DFT results

| Crystal | Space group | Case | expt. | Method | Theoretical minimum direct energy gap [eV] |
|---|---|---|---|---|---|
| NiPS3 | C2/m | +0.75% biaxial strain in the (001) plane | unstrained NiPS3 (C2/m): band gap = 1.6 eV | r2SCAN+rVV10 | 1.665 |
| ZnS | P63mc | +1.6% biaxial strain in the (0001) plane | unstrained ZnS (β, F-43m): band gap = 3.6 eV (0 K) | r2SCAN | 2.538 |
| gallium aluminum nitride (Ga₂AlN₃) | I4̄m2 | - | Ga2AlN3 (alloy, P63mc): band gap = 4.09 eV (film, photoluminescence peak) | GW (G0W0 from PBE) | 3.813 |
| SnSi3O8 | Fmm2 | - | - | HSE06@PBE | 5.409 |
| CdSnO2 | I4mm | - | - | LAK | 1.196 |
| lead tin oxide (PbSn₂O₃) | P4/nmm | [001] axis strained by +1.5%, remaining dimensions unchanged | - | PBE0@PBE | 2.678 |
| germanium nitride | I4̄3d | - | - | PBEsol | 1.871 |
| yttrium aluminum nitride (YAl₇N₈) | P4/mmm | under an applied pressure of 3 GPa | - | vdW-DF-C09 | 0.241 |
| ordered Si₀.₅Ge₀.₅O₂ | Cmmm | biaxially strained by -0.75% in the (001) plane | - | HSE06@PBE | 5.157 |
| paraelectric lithium niobate | - | +3% uniaxial strain parallel to [11̄00] | unstrained LiNbO3 (R3c): smallest direct gap = 3.8 eV (single crystal, optical absorption) | HSE06@PBE | 4.506 |
| zirconium molybdate | - | sheet | - | HSEsol | 4.799 |
| zirconium tin sulfide (ZrSn₂S₆) | C2/m | biaxially strained by -1.5% in the (001) plane | - | GLLB-SC | 2.318 |
| AlN | P63/mmc | - | AlN (F-43m): smallest direct gap = 5.93 eV (film, spectroscopic ellipsometry) | HSE06@PBE | 3.826 |
| GeSi5 | Imm2 | at 8 GPa | - | HSE06@PBE | 1.525 |
| zinc telluride | P6₃mc | +0.75% uniaxial strain parallel to [112̄0] | unstrained ZnTe (cubic, F-43m): band gap = 2.28 eV (300 K, direct) | HSE06@PBE | 2.222 |
| indium monotelluride | - | sheet, constrained to the InSe lattice | - | HSE06@PBE | 2.516 |
| GaAl₂PAs₂ | P3m1 | biaxially strained by +2% in the (0001) plane | - | TASK | 2.133 |
| hafnium titanium oxide (HfTi₂O₆) | C222 | constrained to the GeTi₂O₆ lattice | - | PBE0 | 6.637 |
| ordered Ga₀.₅Al₀.₅Sb | P4̄m2 | - | - | LDA | 0.172 |
| HfTi3O8 | P2 | +2% uniaxial strain along [001] | - | revPBE | 2.668 |
| MgZnSi₂O₆ | R3 | -3.6% uniaxial strain parallel to [112̄0] | - | PBE | 4.816 |
| bct silicon | I4/mmm | - | Si (Fd-3m): smallest direct gap = 3.5 eV (approximate value) | r2SCAN | 0.592 |
| B₂Nb₂SO₇ | Cm | biaxially strained by -1% in the (010) plane | - | PBE0@PBE | 3.212 |
| chalcopyrite beryllium silicon nitride | I4̄2d | [001] axis strained by +2.4%, remaining dimensions unchanged | - | PBE+D3(BJ) | 3.717 |
| sodium niobium sulfide (NaNbS₂) | P6₃/mmc | - | - | HSE06@PBE | 1.852 |
| cesium gold selenide (CsAuSe) | Cmcm | +2.25% equibiaxial strain in (001), other strain components zero | - | PBE0@PBE | 3.462 |
| SnSi5C6 | P3m1 | - | - | HSE06@PBE | 3.558 |
| InB₇N₈ | Amm2 | under an applied pressure of 2 GPa | - | GFN1-xTB (tight binding) | 0.681 |
| zinc-blende gallium arsenide | F4̄3m | under an applied pressure of 4 GPa | GaAs (F-43m) at ambient pressure: band gap = 1.42 eV (300 K) | GW (G0W0 from PBE) | 1.088 |
| Cd₃MgSe₃Te | P3m1 | +1% uniaxial strain parallel to [112̄0] | - | HSE06@PBE | 1.417 |
| wurtzite silicon carbide | - | -1% uniaxial strain parallel to [112̄0] | unstrained SiC (cubic, F-43m): smallest direct gap = 6.0 eV (300 K) | PBE0@PBE | 5.757 |
| Sr2TiSnO6 | Fm-3m | at 4.5 GPa | - | HSE06 | 4.848 |